Be₄Zr₃Si₂ (P6̄2m) / r2SCAN / formation energy: -0.61 eV per atom
carborundum (SiC) (R3̄m) / PBE / density: 3.10 g/cm³ / cohesive energy: 6.28 eV/atom; vs expt.: SiC (phase not stated): density = 3.21 g/cm³ (300 K); SiC (β (cubic), F-43m): cohesive energy = 6.34 eV per atom
Cu₂SrO₃ (Cmmm) / r2SCAN / density: 5.51 g/cm³ / energy above competing phases: 4 meV/atom / cohesive energy: 4.56 eV/atom
GaPtRh (Pnma) / r2SCAN / density: 14.26 g/cm³ / energy above competing phases: -11 meV/atom / cohesive energy: 5.20 eV/atom / states at Fermi level: 0.70 per eV per atom
TiKBr₃ (P6₃/mmc) / r2SCAN linear response / Curie-Weiss temperature by linear response: -441 K
lithium magnesium germanate (Li₂MgGeO₄) (P2/m) / r2SCAN+rVV10 / magnetic moment: 0.00 μB per atom
ErGa3 (Pm-3m) / PBE / formation energy: -0.51 eV per atom; vs expt.: formation enthalpy = -206.4 kJ/mol (high-temperature direct synthesis calorimetry)
Pt₂NiB (C2/m) / r2SCAN / density: 15.61 g/cm³ / energy above competing phases: 57 meV/atom / cohesive energy: 5.74 eV/atom / states at Fermi level: 0.48 per eV per atom